Calculated properties

[hybrid DFT (HSE06)] Ag2GeS2Te in Cmc2_1, shear strain of +4.5% between the [010] and [001] directions: calculated smallest direct gap = 1.393 eV, E_strained − E_unstrained = 2.524 meV per atom, τ_shear = 0.699 GPa
[DSH] InAl3Ga3P4Sb3 in Cm: calculated smallest direct gap = 0.993 eV
[hybrid DFT (HSE06)] MgCd3STe3 in R3m: calculated smallest direct gap = 1.351 eV, directionally averaged hole effective mass (harmonic mean) = 0.283 m_0
[DFT (PBEsol)] Fr2ZnF4 in I4/mmm: calculated smallest direct gap = 5.016 eV
[MS1] PbS2 in Pnnm: calculated smallest direct gap = 1.321 eV
[hybrid DFT (HSE06)] KLiGeCl6 in F-43m: calculated smallest direct gap = 3.313 eV
[hybrid DFT (HSE06)] In2GaAlP4 in R3m, constrained to the In2GaAlAs4 lattice: calculated smallest direct gap = 1.202 eV
[evGW0@r2SCAN] cubic ZnS, (110) in-plane biaxial strain of +2%: calculated smallest direct gap = 3.497 eV [experiment: unstrained ZnS (F-43m): band gap 3.7 eV (295 K, optical transmission)]
[hybrid DFT (HSE06)] Zn4SSe2Te in I-42m: calculated smallest direct gap = 2.338 eV, directionally averaged hole effective mass (harmonic mean) = 0.358 m_0
[AM05] Al5Sb2As3 in Cm: calculated smallest direct gap = 1.231 eV
[DFT (r2SCAN)] LiSbSe2 in R-3m: calculated smallest direct gap = 0.906 eV
[DFT-LDA] Sc2S2Se in Immm, uniaxial [001] strain of +2%: calculated smallest direct gap = 1.435 eV
[M06-2X] BeHgS2 in Cm, -0.75% biaxial strain in the (001) plane: calculated smallest direct gap = 4.626 eV
[optB88-vdW] NaInW2O8 in P-3m1: calculated smallest direct gap = 4.665 eV
[evGW@r2SCAN] AgCu2PS4 in Pmn2_1, uniaxial [010] strain of +2.4%, laterally clamped: calculated smallest direct gap = 2.204 eV
[DD-PBE0] SrCaNI in P63mc: calculated smallest direct gap = 3.517 eV
[DFT (r2SCAN)] In3Al2P4Sb in R3m (remark: doubtful: the gap is so narrow that the bands may be crossed or inverted): calculated smallest direct gap = 0.015 eV
[DFT (PBEsol)] Ba2TiPbO6 in Fm-3m: calculated smallest direct gap = 1.671 eV
[DFT (PBEsol)] BiSeO in I4/mmm: calculated smallest direct gap = 0.499 eV
[DFT (PBEsol)] FrK2F3 in P-3m1, uniaxial [0001] strain of -1.2%: calculated smallest direct gap = 5.342 eV
[r2SCAN+D3(BJ)-ATM] Ir2SbAsSe2 in P2_1, uniaxial [001] strain of -2.25%, laterally clamped: calculated smallest direct gap = 1.682 eV
[DFT-LDA] BiSbSe3 in Pmn2_1: calculated smallest direct gap = 0.776 eV
[DD-PBE0] CH2ClF in P2_1, at 2 GPa: calculated smallest direct gap = 10.53 eV
[hybrid DFT (HSE06)] CaGeP2 in I-42d: calculated smallest direct gap = 2.346 eV